## B20 iron germanide
LDA results
spin moment of Fe: 0.00 μB
measured: ordered moment 1 μB (for Fe)

## Heusler Fe$_2$VSn
optB86b-vdW results
spin moment of Fe: 1.35 μB
spin moment of V: 0.00 μB

## Fe3Al (Fm-3m)
rVV10 results
spin moment of Fe: 2.34 μB
measured: ordered moment 1.46 μB (for Fe, Fe II site, average)

## L12 FeNi$_3$ (Pm$\bar{3}$m)
revPBE results
spin moment of Fe: 2.96 μB
spin moment of Ni: 0.70 μB
measured: ordered moment 2.97 μB (for Fe, neutron diffraction), ordered moment 0.62 μB (Cu3Au type (L1_2), for Ni, 298 K, neutron diffraction and magnetization)

## Fe$_3$Al$_2$Si$_4$ (Cmcm)
r2SCANh results
spin moment of Fe: 0.00 μB

## gamma′-tetrairon nitride
r2SCAN results
spin moment of Fe: 3.12 μB
measured: ordered moment 2.01 μB (γ', for Fe, Fe(II) face-centre site, neutron or hyperfine field)

## inverse Heusler Fe$_2$CoGa
r2SCAN results
spin moment of Fe: 2.79 μB
spin moment of Co: 1.54 μB

## inverse spinel magnesium ferrite (Imma)
RPBE results
spin moment of Fe: 3.57 μB
measured: MgFe2O4 (spinel, Fd-3m): ordered moment 3.89 μB (for Fe, Fe3+ on tetrahedral A site, 14 mol% Mg on A sites, neutron diffraction)